Cr2Ni3Rh4 in C2/m / r²SCAN / μ_Cr: 2.66 μ_B
tetragonal iron monoboride in I4_1/amd, no. 141 / r²SCAN / μ_Fe: 2.19 μ_B / μ_B: -0.04 μ_B [measured: FeB (Pnma): ordered moment = 1.1 μB (for Fe, 4 K, magnetisation)]